crystal & space group & case & expt. & method & remark & result \\
\hline
ordered Ba0.75Sr0.25NiO2 & Imm2 & - & - & DFT (r2SCAN) & - & largest O–ligand distance in the first coordination shell 1.888 Å \\
Ag4Zn2TiGeSe8 & C2 & - & - & hybrid DFT (HSE06) & - & calculated VBM–CBM gap 1.8 eV \\
infinite-layer NdNiO2 & - & - & volume = 12.61 Å³/atom (diffraction) & DFT (r2SCAN) & doubtful & mean atomic volume 12 Å³ per atom \\
MgCd2Zn2O5 & P1 & - & - & DFT (r2SCAN) & - & lattice parameter along the a axis 3.346 Å; b-axis length 4.657 Å; cell length c 9.097 Å; volumetric mass density 5.676 g/cm3; ⟨dNN⟩ 2.012 Å; d_min(Zn–first shell) 1.956 Å \\
LuFeC2 & P4/nmm & - & - & PBEsol+SOC & doubtful: the result may owe much to the strain of another method's geometry & D(E) averaged from about 0.2 eV below to about 0.2 eV above EF 0.560 states/eV per atom; largest local spin magnetic moment μ_spin 1.592 μB \\
Al4CN2S & I-42m & - & - & hybrid DFT (HSE06) & - & mean atomic volume 13 Å³ per atom \\
ordered Ge0.75Si0.25 & P2_1/m & under biaxial strain of -1% in the (001) plane & - & CHGNet 0.3.0 (machine-learned potential) & - & mean atomic volume 23 Å³ per atom \\
chromium(III) telluride & R-3 & - & - & MS-B86bl & doubtful: it includes the strain energy of another functional's geometry & E_form -0.3 eV per atom \\